Calculated properties

Compound & Symmetry & Method & net magnetic moment μ [μB per atom] & measured \\
\hline
intermetallic FeCoPdNi & Pmmm & GGA-PBE & 1.38 & Fe0.25Co0.25Ni0.25Pd0.25 (alloy, Fm-3m): saturation moment per atom = 1.458 μB (50 K, isothermal magnetization curve) \\